First-principles data

| Formula | Space group | Method | Formation energy from the elements [eV per atom] | expt. |
|---|---|---|---|---|
| Cs3Sr2Cl7 | I4/mmm | r2SCAN+rVV10 | -2.62 | - |
| LaIrGe | I41md | r²SCAN | -0.94 | - |
| Cs2SnTe3O12 | R-3m | r²SCAN | -1.46 | - |
| MgAg3Zn4 | Immm | r²SCAN | -0.06 | - |
| CrNi5Sb | P4/mmm | r²SCAN | 0.02 | - |
| Ba11Sr4 | P42/mnm | r²SCAN | 0.03 | - |
| CsY(SO4)2 | P-3 | r²SCAN | -2.27 | - |
| Ba2Mg7F18 | P-1 | r²SCAN | -3.92 | - |
| RbLaPuBr6 | P-31c | r2SCAN+rVV10 | -2.02 | - |
| K2CeSnTe4 | P2/m | r2SCAN+rVV10 | -1.13 | - |
| NiTeO2 | R-3m | r2SCAN+U | -0.87 | - |
| Nb3Fe | P21/m | r²SCAN | 0.13 | - |
| La8RhPt2 | C2/m | r²SCAN | -0.64 | - |
| Zr2Au3 | I4/mmm | r²SCAN | -0.59 | - |
| C7H5IO | P212121 | r2SCAN+rVV10 | -0.05 | - |
| SnN2 | Pa-3 | r²SCAN | 0.35 | - |
| HfZrBiSb | P-3m1 | r2SCAN+rVV10 | -0.51 | - |
| Fe4O(PO4)2 | P21/c | r2SCAN+U | -2.06 | - |
| La5RuGa2 | Pbam | r²SCAN | -0.49 | - |
| Ti5Nb | Cmmm | r²SCAN | 0.07 | - |
| ye'elimite (Ca4Al6O12(SO4)) | I-43m | r²SCAN | -3.08 | Ca4Al6O12(SO4) (mainly orthorhombic ye'elimite with minor cubic polymorph, Pcc2): formation enthalpy = -8524 kJ/mol (powder, 298.15 K) |
| Pd2MnIn | Pmmm | r²SCAN | -0.54 | - |
| Sb3SCl7 | Cm | r2SCAN+rVV10 | -0.93 | - |
| Fe2PdPt8 | C2/m | r²SCAN | -0.21 | - |
| LaAc2ThP4 | P2/m | r2SCAN+rVV10 | -1.77 | - |
| C10H18MnN2O8 | P21/c | r2SCAN+rVV10 | -0.56 | - |
| Cs3Cu3As2 | R-3m | r2SCAN+rVV10 | -0.37 | - |
| Zr2(PO4)3 | Pbcn | r²SCAN | -2.80 | - |
| CaMgIrGe2 | I-4m2 | r²SCAN | -0.54 | - |
| Y4MgMn3O12 | P-1 | r2SCAN+U | -3.13 | - |
| CaAgSnTe3 | P21/m | r2SCAN+rVV10 | -0.67 | - |
| NaLiSiAs2 | C2/m | r²SCAN | -0.46 | - |